Calculated properties

| Compound | Symmetry | System | Method | Remark | Highest Γ-point phonon frequency [cm^-1] | expt. |
|---|---|---|---|---|---|---|
| MgGeO2 | R-3m | - | PBEsol | without LO-TO splitting | 486 | - |
| cesium peroxide (CsO) | Immm | biaxial ε_∥ = -1.2%, (001) plane | PBEsol | without LO-TO splitting | 841 | unstrained CsO (Immm): highest zone-centre phonon 742.5 cm⁻¹ (powder, Raman) |
| MoSi2-type Ti2Pd | I4/mmm | - | PBEsol | without LO-TO splitting | 315 | - |
| ordered Sc0.5Al0.5N | P3m1 | biaxial ε_∥ = +2.4%, (0001) plane | SevenNet-l3i5 (machine-learned potential) | without LO-TO splitting | 668 | - |
| NaLi2P | Fm-3m | - | LDA | without LO-TO splitting | 360 | - |
| TaVSi | P3m1 | - | r2SCAN | without LO-TO splitting | 429 | - |
| AlB2-type hafnium diboride | P6/mmm | under an applied pressure of 10 GPa | PBEsol | without LO-TO splitting | 860 | - |
| Mo3TiN4 | Pm-3m | - | PET-OMat-S (machine-learned potential) | without LO-TO splitting | 404 | - |
| CoAuAl2 | Fm-3m | - | EAM (force field) | without LO-TO splitting | 224 | - |
| AlB2-type TiB2 | P6/mmm | - | PET-OMat-S (machine-learned potential) | without LO-TO splitting | 884 | - |
| rock-salt RbF | Fm-3m | - | PBEsol | without LO-TO splitting | 147 | highest zone-centre phonon 156 cm⁻¹ (far-infrared reflection) |
| ordered GaAs0.75Sb0.25 | P3m1 | - | PBEsol | without LO-TO splitting | 260 | - |
| fluorite-type PtGa2 | Fm-3m | - | PET-OMat-S (machine-learned potential) | without LO-TO splitting | 151 | - |
| K2PdC2 | P-3m1 | - | PET-OMAD-S (machine-learned potential) | without LO-TO splitting | 1818 | highest zone-centre phonon 1850 cm⁻¹ (powder, Raman) |
| 2H-silicon carbide | - | - | GFN1-xTB (tight binding) | without LO-TO splitting | 712 | SiC (3-layer polytype, F-43m): highest zone-centre phonon 795 cm⁻¹ (Raman) |
| defect chalcopyrite mercury gallium telluride | - | - | PET-OMAD-S (machine-learned potential) | without LO-TO splitting | 216 | - |
| hexagonal delafossite ScCuO2 | - | - | PBEsol | without LO-TO splitting | 740 | - |
| LiTlGe | F-43m | - | PBEsol | without LO-TO splitting | 221 | - |
| In2ScN3 | P-3m1 | - | PBEsol | without LO-TO splitting | 586 | - |
| ordered Ga0.5In0.5N | I-42d | - | PBEsol | without LO-TO splitting | 631 | - |
| TiAgAl2 | P4/mmm | - | r2SCAN | without LO-TO splitting | 341 | - |
| half-Heusler LiAlSi | - | - | PET-OMAD-S (machine-learned potential) | without LO-TO splitting | 372 | - |
| B3 aluminum arsenide | - | -3% uniaxial deformation along [111] | PBEsol | without LO-TO splitting | 364 | unstrained AlAs (zinc blende, F-43m): highest zone-centre phonon 363 cm⁻¹ (Raman) |
| HfZrCO | P4/mmm | - | r2SCAN | without LO-TO splitting | 537 | - |
| CdAs2O6 | P-31m | at 1.5 GPa | PET-OMat-S (machine-learned potential) | without LO-TO splitting | 712 | - |
| CuAu-type NaBi | - | - | PBEsol | without LO-TO splitting | 161 | - |
| CdPt | P-6m2 | - | PET-OMAD-S (machine-learned potential) | without LO-TO splitting | 192 | - |
| CaCu5 | P6/mmm | - | PBEsol | without LO-TO splitting | 269 | - |
| gamma titanium aluminide | - | under an applied pressure of 10 GPa | r2SCAN | without LO-TO splitting | 355 | - |
| B11 ZrAg | - | - | PBEsol | without LO-TO splitting | 213 | - |
| D022 NbPd3 | - | - | PET-OMAD-S (machine-learned potential) | without LO-TO splitting | 202 | - |
| Ti2RuCu | P4mm | - | PBEsol | without LO-TO splitting | 304 | - |